Relaxed structures from a DFT study of Ge on C's site in Si2CN4 (Aea2)

They can include metastable forms and reference structures, such as a clean host or a free molecule. Learned potentials proposed many of the starting structures, and made any amorphous part.

A periodic cell (C11GeN48Si24), relaxed in r2SCAN with forces of up to 0.33 eV/Å left:
84
Lattice="10.9346 0 0 5.4673 -6.963 -7.2743 5.4673 6.963 -7.2743" pbc="T T T"
C 16.388 0.005 -14.328
N 13.814 -1.175 -11.862
N 19.336 -1.19 -11.929
C 13.678 0.022 -11.878
C 19.143 0.001 -11.908
N 13.552 1.223 -11.832
N 18.949 1.188 -11.836
Si 13.127 -4.154 -9.698
Si 7.637 -4.117 -9.696
Si 10.405 -2.814 -9.709
Si 15.825 -2.784 -9.714
Si 11.465 2.837 -9.705
Si 16.977 2.769 -9.72
Si 8.728 4.159 -9.695
Si 14.253 4.153 -9.676
N 10.694 -1.167 -9.46
C 10.942 0.014 -9.466
C 16.4 -0.01 -9.485
N 16.817 1.116 -9.478
N 15.983 -1.137 -9.432
N 11.191 1.194 -9.412
N 8.905 -3.223 -8.953
N 12.955 3.286 -8.951
N 11.631 -3.757 -8.942
N 17.103 -3.63 -8.949
N 14.353 -3.231 -8.934
N 7.516 3.207 -8.938
N 15.703 3.601 -8.941
N 10.233 3.777 -8.944
Si 11.466 -4.137 -7.271
Si 5.92 -3.983 -7.277
Si 8.722 -2.852 -7.28
Si 14.163 -2.768 -7.279
Si 7.711 2.741 -7.285
Si 13.131 2.849 -7.292
Si 15.953 3.92 -7.265
Si 10.386 4.147 -7.271
N 8.319 1.169 -7.15
N 13.592 -1.188 -7.124
C 8.3 -0.035 -7.112
C 13.563 0.017 -7.137
N 13.512 1.22 -7.103
N 11.091 -5.766 -7.037
N 16.034 -5.424 -6.995
N 8.299 -1.238 -7.021
N 10.749 5.775 -7.015
N 5.807 5.365 -6.911
N 7.483 -3.8 -6.533
N 12.987 -3.79 -6.526
N 10.235 -3.187 -6.518
N 15.716 -2.902 -6.521
N 6.158 2.838 -6.517
N 11.624 3.199 -6.524
N 14.39 3.743 -6.532
N 8.868 3.78 -6.524
Si 13.134 -4.149 -4.856
Si 14.234 4.137 -4.868
Si 8.721 4.162 -4.859
Si 7.651 -4.129 -4.849
Si 4.915 -2.766 -4.817
Si 10.396 -2.806 -4.848
Si 6.017 2.745 -4.808
Si 11.47 2.839 -4.849
N 10.799 -1.18 -4.62
C 10.945 0.016 -4.631
N 11.094 1.212 -4.574
C 5.467 -0.006 -4.38
N 5.311 -1.197 -4.348
N 5.626 1.185 -4.305
N 6.126 -3.791 -4.115
N 11.614 -3.787 -4.109
N 3.401 -3.173 -4.097
N 8.862 -3.117 -4.099
N 7.529 3.175 -4.098
N 12.996 3.185 -4.107
N 4.807 3.781 -4.114
N 10.245 3.812 -4.114
N 2.943 -1.154 -2.193
C 2.668 0.017 -2.183
C 8.301 0.001 -2.152
N 7.93 1.138 -2.218
N 2.342 1.181 -2.092
N 8.745 -1.129 -1.996
Ge 10.881 -0.049 -0.133

A periodic cell (C11GeN48Si24, charge -2), relaxed in r2SCAN with forces of up to 0.17 eV/Å left:
84
Lattice="10.9346 0 0 5.4673 -6.963 -7.2743 5.4673 6.963 -7.2743" pbc="T T T"
C 16.344 0.02 -14.323
Ge 10.389 0.284 -13.182
C 13.671 0.016 -11.871
N 13.748 -1.19 -11.845
N 13.595 1.218 -11.818
C 18.939 -0.009 -11.642
N 18.486 1.129 -11.629
N 19.223 -1.175 -11.518
Si 7.734 -4.055 -9.797
Si 13.18 -4.167 -9.693
Si 10.453 -2.838 -9.717
Si 15.92 -2.77 -9.676
Si 11.447 2.798 -9.722
Si 16.902 2.922 -9.667
Si 14.156 4.132 -9.658
Si 8.741 4.174 -9.735
N 10.882 -1.208 -9.461
C 10.912 -0.004 -9.513
N 10.937 1.204 -9.492
N 16.176 -1.1 -9.402
C 16.324 0.099 -9.423
N 16.439 1.305 -9.375
N 17.173 -3.717 -8.984
N 12.976 3.063 -8.961
N 7.513 3.235 -8.953
N 10.257 3.816 -8.967
N 11.673 -3.787 -8.928
N 8.953 -3.163 -8.944
N 14.402 -3.215 -8.943
N 15.705 3.918 -8.911
N 5.851 -5.987 -7.298
Si 6.071 -4.352 -7.343
Si 11.457 -4.143 -7.257
Si 8.746 -2.806 -7.283
Si 13.055 2.604 -7.288
Si 7.687 2.851 -7.286
Si 10.413 4.153 -7.284
Si 14.247 -2.961 -7.244
N 13.048 0.902 -7.209
Si 15.751 4.053 -7.175
C 13.472 -0.217 -7.073
C 8.247 0.03 -7.089
N 8.15 1.233 -7.079
N 10.921 -5.737 -7.035
N 8.346 -1.171 -7.044
N 10.818 5.778 -7.008
N 13.857 -1.348 -6.89
N 12.997 -3.929 -6.502
N 7.562 -3.787 -6.53
N 15.764 -3.319 -6.548
N 10.284 -3.103 -6.514
N 6.185 3.148 -6.532
N 11.593 3.16 -6.543
N 14.356 3.289 -6.497
N 8.892 3.836 -6.528
N 15.46 5.421 -6.238
Si 14.412 4.35 -5.044
Si 7.704 -4.13 -4.862
Si 4.946 -2.903 -4.899
Si 6.047 2.774 -4.851
Si 13.075 -4.204 -4.793
Si 10.384 -2.708 -4.835
Si 11.543 2.931 -4.832
Si 8.751 4.168 -4.841
N 5.251 -1.247 -4.652
C 5.508 -0.068 -4.665
N 10.631 -1.054 -4.612
C 10.898 0.125 -4.579
N 5.773 1.11 -4.628
N 11.143 1.301 -4.497
N 13.052 3.322 -4.164
N 6.188 -3.789 -4.106
N 11.612 -3.622 -4.057
N 3.444 -3.284 -4.11
N 8.89 -3.141 -4.076
N 7.576 3.139 -4.099
N 4.835 3.703 -4.077
N 10.286 3.892 -4.101
N 2.693 1.254 -2.357
N 2.911 -1.152 -2.282
C 2.787 0.056 -2.329
C 8.116 -0.041 -2.16
N 8.137 -1.248 -2.135
N 8.049 1.162 -2.136

A periodic cell (C11GeN48Si24), relaxed in r2SCAN with forces of up to 0.26 eV/Å left:
84
Lattice="10.9346 0 0 5.4673 -6.963 -7.2743 5.4673 6.963 -7.2743" pbc="T T T"
C 16.417 -0.014 -14.331
C 13.666 0.012 -11.908
C 19.123 -0.027 -11.878
N 13.485 1.205 -11.923
N 13.849 -1.177 -11.843
N 19.241 -1.229 -11.848
N 18.997 1.172 -11.849
Si 7.614 -4.151 -9.679
Si 13.141 -4.153 -9.702
Si 10.403 -2.839 -9.709
Si 15.825 -2.772 -9.725
Si 11.462 2.815 -9.713
Si 16.976 2.782 -9.711
Si 14.23 4.126 -9.691
Si 8.741 4.155 -9.697
N 15.992 -1.12 -9.485
C 10.929 -0.013 -9.475
C 16.401 0.009 -9.479
N 11.172 1.169 -9.456
N 10.684 -1.194 -9.435
N 16.808 1.138 -9.413
N 8.91 -3.278 -8.955
N 12.96 3.228 -8.955
N 15.701 3.636 -8.951
N 11.636 -3.778 -8.947
N 17.096 -3.605 -8.943
N 14.352 -3.205 -8.939
N 7.514 3.232 -8.936
N 10.238 3.755 -8.944
Si 11.48 -4.155 -7.274
Si 5.915 -3.926 -7.267
Si 8.74 -2.849 -7.293
Si 14.149 -2.749 -7.284
Si 7.705 2.767 -7.282
Si 13.143 2.843 -7.285
Si 15.945 3.972 -7.275
Si 10.401 4.131 -7.272
N 8.37 -1.219 -7.092
N 13.53 -1.183 -7.141
C 8.315 -0.016 -7.136
C 13.561 0.023 -7.12
N 8.282 1.189 -7.132
N 11.106 -5.782 -7.026
N 13.571 1.227 -7.048
N 5.819 5.417 -6.964
N 10.794 5.755 -7.033
N 16.059 -5.369 -6.913
N 12.999 -3.799 -6.525
N 7.477 -3.741 -6.535
N 10.245 -3.206 -6.526
N 15.706 -2.845 -6.522
N 6.152 2.892 -6.522
N 11.628 3.171 -6.521
N 8.877 3.792 -6.527
N 14.383 3.785 -6.535
Si 13.146 -4.169 -4.856
Si 7.639 -4.126 -4.868
Si 10.402 -2.841 -4.853
Si 14.212 4.122 -4.854
Si 8.732 4.159 -4.858
Si 4.912 -2.746 -4.812
Si 6.016 2.765 -4.818
Si 11.467 2.801 -4.848
N 10.806 -1.218 -4.591
C 10.928 -0.019 -4.627
N 11.049 1.181 -4.595
C 5.466 0.008 -4.38
N 5.293 -1.181 -4.324
N 5.638 1.197 -4.33
N 6.126 -3.777 -4.117
N 11.619 -3.821 -4.112
N 3.4 -3.174 -4.098
N 8.873 -3.167 -4.105
N 13.001 3.114 -4.101
N 7.527 3.185 -4.101
N 4.801 3.787 -4.118
N 10.253 3.791 -4.117
N 3.009 -1.138 -2.202
C 2.64 0.001 -2.152
C 8.271 -0.01 -2.183
N 7.991 1.158 -2.216
N 8.601 -1.173 -2.07
N 2.203 1.134 -2.01
Ge 10.969 0.039 -0.121

A periodic cell (C23GeN96Si48), relaxed in r2SCAN:
168
Lattice="0 -13.9259 0 0 0 -14.5487 10.9346 -6.963 -7.2743" pbc="T T T"
N 10.58 -19.288 -21.457
N 10.228 -16.762 -21.068
Si 7.665 -18.084 -19.392
Si 10.367 -16.666 -19.356
Si 8.765 -9.787 -19.415
N 8.383 -8.163 -19.166
C 8.209 -6.969 -19.161
N 8.033 -5.779 -19.099
N 10.726 -15.101 -18.856
C 10.927 -13.916 -18.921
N 7.535 -10.75 -18.66
N 10.276 -10.145 -18.667
N 8.859 -17.097 -18.643
Si 8.706 -16.759 -16.963
Si 7.688 -11.119 -16.984
Si 4.936 -9.818 -16.981
Si 10.421 -9.788 -16.987
Si 5.989 -4.175 -16.972
C 10.933 -6.965 -16.759
N 8.304 -15.144 -16.665
C 8.179 -13.946 -16.722
N 8.047 -12.748 -16.715
N 5.256 -8.184 -16.705
N 10.777 -8.16 -16.717
C 5.435 -6.991 -16.737
N 5.609 -5.799 -16.708
N 7.504 -17.749 -16.224
N 10.227 -17.113 -16.223
N 6.174 -10.757 -16.231
N 3.437 -10.231 -16.229
N 8.907 -10.154 -16.233
N 4.787 -3.187 -16.219
Si 10.39 -16.752 -14.552
Si 6.009 -11.117 -14.555
Si 3.265 -9.804 -14.569
Si 8.744 -9.794 -14.556
Si 2.254 -4.185 -14.55
Si 7.659 -18.092 -14.548
Si 4.939 -16.753 -14.541
Si 0.438 -10.877 -14.541
N 2.901 -8.171 -14.368
C 2.857 -6.968 -14.41
N 2.836 -5.763 -14.406
N 5.325 -15.131 -14.281
N 10.769 -15.128 -14.286
C 5.483 -13.937 -14.316
N 5.639 -12.742 -14.293
N 8.375 -8.171 -14.287
C 8.205 -6.978 -14.307
N 8.038 -5.785 -14.263
N 0.353 -1.552 -14.201
N 6.147 -17.732 -13.796
N 8.873 -17.113 -13.809
N 7.52 -10.753 -13.798
N 2 -10.699 -13.812
N 4.771 -10.169 -13.806
N 10.257 -10.15 -13.802
N 0.697 -4.081 -13.796
N 3.414 -3.153 -13.79
Si 8.706 -16.743 -12.14
Si 2.159 -11.096 -12.148
Si 7.676 -11.099 -12.118
Si 4.918 -9.797 -12.132
Si 10.423 -9.793 -12.128
Si 0.561 -4.199 -12.089
Si 5.989 -4.158 -12.12
Si 3.277 -2.804 -12.114
N 8.313 -15.119 -11.894
C 2.72 -13.921 -11.902
C 8.19 -13.92 -11.894
N 2.506 -12.735 -11.94
N 5.288 -8.17 -11.87
C 5.446 -6.974 -11.89
C 10.93 -6.972 -11.887
N 2.934 -15.104 -11.812
N 8.067 -12.72 -11.836
N 10.823 -8.173 -11.849
N 5.606 -5.78 -11.849
N 0.195 -5.769 -11.611
N 7.508 -17.724 -11.376
N 10.227 -17.092 -11.39
N 0.654 -10.726 -11.395
N 6.152 -10.745 -11.38
N 3.402 -10.161 -11.384
N 8.897 -10.118 -11.375
N 2.069 -3.781 -11.369
N 4.792 -3.172 -11.37
Si 7.654 -18.085 -9.7
Si 4.945 -16.736 -9.695
Si 10.338 -16.696 -9.723
Si 0.509 -11.102 -9.719
Si 6.002 -11.096 -9.701
Si 3.247 -9.788 -9.709
Si 8.781 -9.792 -9.688
Si 2.223 -4.141 -9.694
N 10.511 -15.041 -9.492
C 5.496 -13.921 -9.455
N 0.154 -12.733 -9.466
C 2.752 -6.959 -9.463
C 8.271 -6.972 -9.453
N 7.975 -5.808 -9.483
N 5.316 -15.112 -9.429
N 5.692 -12.731 -9.421
N 2.897 -8.156 -9.444
N 2.613 -5.762 -9.421
N 8.614 -8.131 -9.343
N 2.023 -10.746 -8.959
N 7.502 -10.679 -8.953
N 4.76 -10.155 -8.955
N 0.703 -3.785 -8.951
N 6.149 -17.72 -8.944
N 8.868 -17.136 -8.937
N 10.252 -10.286 -8.949
N 3.431 -3.165 -8.947
Si 8.67 -16.679 -7.279
Si 2.187 -11.115 -7.285
Si 7.68 -11.078 -7.287
Si 10.491 -9.964 -7.271
Si 4.921 -9.791 -7.277
Si 0.543 -4.153 -7.28
Si 6.003 -4.153 -7.267
Si 3.273 -2.82 -7.272
N 8.063 -15.107 -7.14
C 8.081 -13.902 -7.119
N 2.894 -15.126 -6.989
C 2.727 -13.933 -7.037
N 2.559 -12.739 -7.022
N 8.081 -12.698 -7.048
N 5.289 -8.165 -7.019
C -0.001 -6.972 -7.045
C 5.461 -6.971 -7.041
N 0.165 -5.778 -7.018
N 5.636 -5.78 -7.005
N 7.523 -17.725 -6.517
N 0.676 -10.756 -6.526
N 6.166 -10.734 -6.531
N 3.409 -10.157 -6.522
N 8.929 -10.149 -6.539
N 2.059 -3.799 -6.531
N 4.786 -3.182 -6.522
Si 0.51 -11.114 -4.852
Si 6.017 -11.112 -4.858
Si 2.226 -4.161 -4.86
Si 4.947 -16.752 -4.848
Si 3.256 -9.809 -4.843
N 5.341 -15.131 -4.583
C 5.494 -13.936 -4.622
N 0.106 -12.735 -4.58
N 5.642 -12.739 -4.601
N 2.867 -8.186 -4.557
C 2.742 -6.986 -4.613
N 2.616 -5.787 -4.609
N 6.144 -17.74 -4.098
N 2.036 -10.792 -4.096
N 4.781 -10.164 -4.109
N 0.706 -3.81 -4.112
N 3.427 -3.177 -4.102
Si 2.142 -11.103 -2.404
Si 0.59 -4.178 -2.439
Si 3.289 -2.798 -2.429
N 3.008 -15.058 -2.232
C 2.651 -13.912 -2.172
C -0.001 -6.952 -2.216
N 0.421 -5.827 -2.16
N 2.247 -12.773 -2.034
N 0.68 -10.57 -1.672
N 2.061 -3.723 -1.661
Ge 0.017 -13.896 -0.091

A periodic cell (C11GeN48Si24, charge -4), relaxed in r2SCAN with forces of up to 0.15 eV/Å left:
84
Lattice="10.9346 0 0 5.4673 -6.963 -7.2743 5.4673 6.963 -7.2743" pbc="T T T"
C 16.378 0.051 -14.307
Ge 10.807 0.046 -13.011
C 12.81 -0.06 -12.161
N 13.294 -1.265 -12.037
C 19.795 0.128 -12.046
N 13.467 1.057 -11.906
N 19.268 -1.05 -11.786
N 19.193 1.266 -11.821
Si 7.7 -4.007 -9.811
Si 13.175 -4.195 -9.699
Si 10.443 -2.822 -9.725
Si 15.895 -2.784 -9.715
Si 11.442 2.815 -9.732
Si 16.983 2.859 -9.73
Si 14.206 4.065 -9.698
Si 8.756 4.25 -9.726
C 10.903 0.014 -9.474
C 16.401 0.041 -9.464
N 16.648 1.223 -9.453
N 10.857 -1.191 -9.415
N 16.134 -1.131 -9.374
N 10.941 1.222 -9.441
N 17.141 -3.719 -8.981
N 14.395 -3.23 -8.959
N 12.971 3.092 -8.967
N 7.55 3.255 -8.975
N 10.271 3.854 -8.973
N 11.665 -3.78 -8.944
N 8.935 -3.136 -8.949
N 15.745 3.788 -8.945
Si 6.012 -4.309 -7.311
Si 11.492 -4.105 -7.26
Si 14.262 -2.894 -7.277
Si 8.735 -2.822 -7.273
Si 13.042 2.672 -7.284
Si 7.736 2.827 -7.312
Si 10.394 4.187 -7.282
N 5.589 -5.867 -7.191
N 13.013 0.973 -7.177
N 8.3 1.224 -7.186
Si 15.83 3.967 -7.205
C 13.476 -0.137 -7.117
C 8.315 0.019 -7.12
N 11.025 -5.712 -7.002
N 13.905 -1.256 -7.005
N 8.343 -1.182 -7.001
N 10.788 5.816 -7.04
N 15.774 -3.18 -6.551
N 6.21 2.978 -6.56
N 7.541 -3.787 -6.544
N 13.007 -3.798 -6.525
N 10.285 -3.104 -6.527
N 11.584 3.209 -6.542
N 14.362 3.342 -6.525
N 8.888 3.838 -6.544
N 4.785 5.335 -6.3
Si 14.489 4.46 -5.111
Si 7.678 -4.293 -4.886
Si 4.975 -2.828 -4.89
Si 8.634 4.284 -4.862
Si 13.24 -4.186 -4.834
Si 10.409 -2.778 -4.835
Si 6.07 2.79 -4.838
Si 11.51 2.969 -4.83
N 5.443 -1.221 -4.637
N 10.684 -1.104 -4.585
C 5.565 -0.025 -4.603
C 10.893 0.097 -4.595
N 11.089 1.29 -4.564
N 5.703 1.166 -4.497
N 13.026 3.348 -4.171
N 6.16 -3.798 -4.115
N 11.68 -3.708 -4.118
N 8.907 -3.259 -4.104
N 3.435 -3.027 -4.127
N 7.609 3.061 -4.105
N 4.852 3.732 -4.086
N 10.227 3.926 -4.133
N 2.667 1.299 -2.333
N 8.295 -1.269 -2.198
C 8.167 -0.069 -2.162
C 2.782 0.107 -2.244
N 2.923 -1.094 -2.117
N 7.994 1.123 -2.094

A periodic cell (C11GeN48Si24, charge -3, atomic moments summing to 0.6 μB), relaxed in r2SCAN with forces of up to 0.16 eV/Å left:
84
Lattice="10.9346 0 0 5.4673 -6.963 -7.2743 5.4673 6.963 -7.2743" pbc="T T T"
C 16.374 0.048 -14.341
Ge 10.425 0.117 -13.046
C 19.417 0.071 -12.08
N 13.816 -1.175 -11.867
C 13.7 0.026 -11.878
N 13.628 1.229 -11.807
N 19.112 -1.153 -11.743
N 18.772 1.15 -11.73
Si 7.725 -4.052 -9.799
Si 13.184 -4.144 -9.705
Si 10.441 -2.807 -9.743
Si 15.941 -2.79 -9.695
Si 11.452 2.82 -9.742
Si 16.958 2.872 -9.716
Si 14.2 4.129 -9.678
Si 8.755 4.197 -9.742
C 10.891 0.025 -9.535
C 16.389 0.058 -9.452
N 10.925 1.234 -9.508
N 10.855 -1.178 -9.442
N 16.193 -1.131 -9.413
N 16.534 1.258 -9.399
N 11.675 -3.751 -8.956
N 17.169 -3.739 -8.971
N 8.949 -3.154 -8.955
N 14.414 -3.196 -8.961
N 12.985 3.093 -8.989
N 7.547 3.226 -8.971
N 10.277 3.845 -8.981
N 15.739 3.84 -8.944
Si 6.002 -4.335 -7.314
Si 11.491 -4.105 -7.28
Si 14.265 -2.893 -7.268
Si 8.744 -2.826 -7.29
N 12.942 0.916 -7.282
Si 13.054 2.62 -7.315
Si 7.721 2.831 -7.307
Si 10.427 4.181 -7.297
N 5.553 -5.899 -7.214
Si 15.772 3.977 -7.204
N 10.995 -5.713 -7.067
C 13.447 -0.169 -7.136
C 8.27 0.01 -7.094
N 8.216 1.216 -7.109
N 8.33 -1.194 -7.017
N 10.788 5.812 -7.029
N 13.919 -1.263 -6.945
N 7.555 -3.818 -6.551
N 15.784 -3.192 -6.554
N 6.218 3.092 -6.554
N 11.613 3.202 -6.554
N 13.011 -3.826 -6.532
N 10.286 -3.109 -6.53
N 14.382 3.208 -6.513
N 8.91 3.831 -6.543
N 15.502 5.351 -6.334
Si 14.406 4.398 -5.11
Si 7.707 -4.132 -4.877
Si 4.963 -2.834 -4.896
Si 6.053 2.816 -4.858
Si 8.776 4.171 -4.856
Si 13.16 -4.225 -4.83
Si 10.418 -2.741 -4.847
Si 11.57 2.929 -4.847
N 5.341 -1.207 -4.596
N 10.7 -1.089 -4.615
C 5.549 -0.02 -4.62
C 10.924 0.102 -4.621
N 5.772 1.163 -4.577
N 11.129 1.287 -4.58
N 13.073 3.271 -4.169
N 6.19 -3.775 -4.128
N 11.65 -3.674 -4.101
N 3.452 -3.168 -4.129
N 8.903 -3.138 -4.101
N 7.588 3.166 -4.113
N 4.843 3.751 -4.104
N 10.297 3.863 -4.113
C 2.784 0.064 -2.264
N 2.676 1.26 -2.287
N 2.913 -1.142 -2.2
C 8.16 -0.025 -2.176
N 8.03 1.174 -2.177
N 8.241 -1.229 -2.143

A periodic cell (C11GeN48Si24, charge -1, atomic moments summing to 0.7 μB), relaxed in r2SCAN with forces of up to 0.21 eV/Å left:
84
Lattice="10.9346 0 0 5.4673 -6.963 -7.2743 5.4673 6.963 -7.2743" pbc="T T T"
C 16.377 0.038 -14.329
Ge 10.717 0.038 -13.256
N 13.761 -1.175 -11.883
C 13.706 0.031 -11.885
N 13.627 1.234 -11.828
N 18.788 1.179 -11.8
C 19.028 -0.008 -11.724
N 19.241 -1.187 -11.582
Si 7.736 -4.053 -9.795
Si 13.187 -4.154 -9.711
Si 10.459 -2.821 -9.733
Si 15.926 -2.773 -9.706
Si 11.451 2.813 -9.741
Si 16.938 2.902 -9.701
Si 14.174 4.14 -9.677
Si 8.756 4.198 -9.743
N 10.889 -1.192 -9.486
C 10.911 0.012 -9.532
C 16.38 0.075 -9.457
N 10.921 1.221 -9.525
N 16.209 -1.119 -9.419
N 16.532 1.275 -9.435
N 11.677 -3.774 -8.954
N 17.17 -3.722 -8.987
N 14.413 -3.197 -8.966
N 8.952 -3.14 -8.963
N 12.983 3.079 -8.986
N 7.536 3.237 -8.977
N 10.274 3.841 -8.986
N 15.722 3.87 -8.933
N 5.728 -5.907 -7.319
Si 6.065 -4.26 -7.337
Si 11.476 -4.12 -7.281
Si 14.264 -2.906 -7.277
Si 8.76 -2.793 -7.296
Si 13.038 2.611 -7.317
Si 7.71 2.852 -7.309
Si 10.423 4.177 -7.301
N 13.006 0.916 -7.237
Si 15.758 3.983 -7.208
C 13.491 -0.179 -7.104
C 8.248 0.03 -7.089
N 8.156 1.233 -7.095
N 10.987 -5.721 -7.032
N 8.34 -1.172 -7.028
N 10.82 5.799 -7.014
N 13.946 -1.283 -6.926
N 15.772 -3.276 -6.554
N 11.598 3.18 -6.555
N 7.568 -3.788 -6.549
N 13.009 -3.846 -6.534
N 10.291 -3.097 -6.534
N 6.204 3.153 -6.548
N 14.351 3.274 -6.513
N 8.902 3.844 -6.55
N 15.437 5.393 -6.317
Si 14.374 4.285 -5.038
Si 7.72 -4.118 -4.872
Si 4.97 -2.857 -4.904
Si 10.407 -2.72 -4.854
Si 6.059 2.794 -4.861
Si 11.541 2.919 -4.851
Si 8.764 4.175 -4.864
Si 13.123 -4.143 -4.84
N 5.331 -1.226 -4.655
C 5.542 -0.039 -4.668
N 10.715 -1.081 -4.606
C 10.931 0.108 -4.595
N 5.763 1.145 -4.626
N 11.134 1.293 -4.526
N 13.056 3.299 -4.17
N 6.191 -3.794 -4.133
N 11.632 -3.671 -4.096
N 3.457 -3.207 -4.13
N 8.903 -3.124 -4.096
N 7.583 3.159 -4.117
N 4.838 3.729 -4.101
N 10.294 3.887 -4.123
C 2.789 0.069 -2.3
N 2.681 1.266 -2.308
N 2.91 -1.137 -2.249
C 8.147 -0.027 -2.168
N 8.054 1.174 -2.163
N 8.206 -1.233 -2.119

A periodic cell (C11GeN48Si24, charge +2), relaxed in HSE06:
84
Lattice="10.9346 0 0 5.4673 -6.963 -7.2743 5.4673 6.963 -7.2743" pbc="T T T"
C 16.362 0.026 -14.271
Ge 10.392 -0.277 -13.588
N 19.946 -0.864 -12.404
C 19.306 0.184 -12.054
N 13.811 -1.198 -11.856
C 13.648 -0.011 -11.841
N 13.448 1.173 -11.781
N 18.848 1.228 -11.826
Si 13.118 -4.186 -9.678
Si 7.684 -4.085 -9.717
Si 15.854 -2.862 -9.685
Si 10.408 -2.796 -9.665
Si 11.416 2.845 -9.677
Si 16.944 2.754 -9.731
Si 14.185 4.132 -9.683
Si 8.691 4.196 -9.669
N 16.725 1.093 -9.585
N 10.743 -1.158 -9.461
C 16.463 -0.074 -9.508
N 16.226 -1.243 -9.394
C 10.897 0.033 -9.44
N 11.031 1.222 -9.398
N 15.659 3.579 -8.964
N 11.613 -3.777 -8.929
N 17.086 -3.837 -8.934
N 8.885 -3.15 -8.929
N 14.351 -3.24 -8.929
N 7.489 3.188 -8.94
N 12.93 3.215 -8.949
N 10.212 3.836 -8.938
Si 5.975 -4.154 -7.257
Si 11.422 -4.13 -7.255
Si 14.157 -2.803 -7.288
Si 7.725 2.76 -7.285
Si 13.097 2.813 -7.294
Si 15.897 3.901 -7.328
Si 10.379 4.18 -7.261
Si 8.691 -2.84 -7.249
C 13.663 0.009 -7.068
N 8.132 1.144 -7.084
N 13.49 1.192 -7.056
N 5.785 5.41 -7.13
N 11.077 -5.752 -6.964
N 13.84 -1.178 -7.03
C 8.179 -0.053 -7.035
N 10.73 5.803 -6.961
N 8.221 -1.248 -6.941
N 5.173 -5.619 -6.826
N 7.495 -3.875 -6.515
N 12.953 -3.762 -6.511
N 15.683 -3.171 -6.503
N 10.217 -3.145 -6.508
N 6.173 3.001 -6.498
N 11.618 3.221 -6.523
N 14.374 3.739 -6.544
N 8.875 3.773 -6.507
Si 14.291 4.161 -4.904
Si 7.644 -4.161 -4.814
Si 13.062 -3.998 -4.837
Si 4.918 -2.816 -4.81
Si 10.345 -2.727 -4.843
Si 6.012 2.771 -4.789
Si 11.488 2.885 -4.848
Si 8.721 4.133 -4.833
N 5.29 -1.193 -4.618
N 10.701 -1.092 -4.606
C 5.438 -0.007 -4.578
C 11.004 0.07 -4.602
N 11.322 1.229 -4.553
N 5.578 1.179 -4.49
N 6.117 -3.795 -4.085
N 11.574 -3.704 -4.094
N 3.399 -3.168 -4.077
N 8.837 -3.131 -4.097
N 7.515 3.156 -4.076
N 12.971 3.46 -4.088
N 4.811 3.818 -4.092
N 10.229 3.765 -4.085
N 2.631 1.248 -2.371
C 2.736 0.054 -2.297
N 2.85 -1.136 -2.197
N 7.958 1.125 -2.181
C 8.256 -0.031 -2.122
N 8.577 -1.188 -1.982

A periodic cell (C11GeN48Si24, charge -1, net moment 1 μB), relaxed in DD-RSH-CAM with forces of up to 0.12 eV/Å left:
84
Lattice="10.9346 0 0 5.4673 -6.963 -7.2743 5.4673 6.963 -7.2743" pbc="T T T"
C 16.402 0 -14.347
N 19.315 -1.212 -11.921
N 13.882 -1.138 -11.862
C 13.671 0.036 -11.919
C 19.133 -0.036 -11.919
N 18.92 1.138 -11.863
N 13.49 1.212 -11.922
Si 13.15 -4.156 -9.687
Si 7.67 -4.109 -9.672
Si 10.422 -2.826 -9.702
Si 15.865 -2.808 -9.682
Si 11.447 2.827 -9.702
Si 16.939 2.808 -9.682
Si 14.2 4.11 -9.671
Si 8.719 4.157 -9.687
N 10.753 -1.177 -9.516
N 16.104 -1.151 -9.468
C 10.935 0.001 -9.538
C 16.402 0 -9.486
N 11.116 1.179 -9.512
N 16.7 1.152 -9.465
N 11.653 -3.757 -8.922
N 17.128 -3.673 -8.917
N 8.929 -3.194 -8.924
N 14.38 -3.237 -8.917
N 7.489 3.238 -8.917
N 12.94 3.197 -8.925
N 15.676 3.673 -8.917
N 10.216 3.758 -8.923
Si 11.483 -4.148 -7.256
Si 8.775 -2.786 -7.26
Si 14.184 -2.812 -7.259
Si 7.685 2.811 -7.26
Si 13.094 2.786 -7.262
Si 10.385 4.148 -7.256
Si 5.983 -4.024 -7.222
Si 15.886 4.021 -7.221
N 11.108 -5.785 -7.053
N 13.626 -1.226 -7.121
N 8.497 -1.137 -7.068
C 8.358 0.042 -7.118
C 13.511 -0.043 -7.118
N 13.368 1.137 -7.078
N 8.245 1.226 -7.13
N 10.76 5.785 -7.056
N 5.554 -5.524 -6.763
N 5.377 5.522 -6.76
N 12.996 -3.813 -6.498
N 7.518 -3.631 -6.49
N 10.267 -3.197 -6.494
N 15.714 -2.962 -6.511
N 6.155 2.959 -6.511
N 11.602 3.197 -6.494
N 14.351 3.628 -6.49
N 8.872 3.813 -6.498
Si 7.655 -4.11 -4.859
Si 14.216 4.111 -4.859
Si 13.146 -4.185 -4.828
Si 4.916 -2.777 -4.822
Si 10.411 -2.824 -4.821
Si 6.019 2.776 -4.821
Si 11.459 2.825 -4.821
Si 8.723 4.185 -4.829
N 10.754 -1.178 -4.6
C 10.935 0.001 -4.617
N 11.116 1.18 -4.595
C 5.468 0 -4.476
N 5.205 -1.158 -4.446
N 5.731 1.159 -4.437
N 11.639 -3.775 -4.076
N 6.162 -3.717 -4.08
N 3.424 -3.222 -4.072
N 8.904 -3.201 -4.071
N 7.511 3.222 -4.071
N 12.966 3.203 -4.071
N 4.773 3.717 -4.08
N 10.23 3.776 -4.076
N 2.942 -1.15 -2.219
N 8.395 -1.199 -2.184
C 2.747 0.026 -2.228
C 8.19 -0.025 -2.226
N 2.543 1.201 -2.189
N 7.992 1.151 -2.221
Ge 10.94 -0.003 -0.393
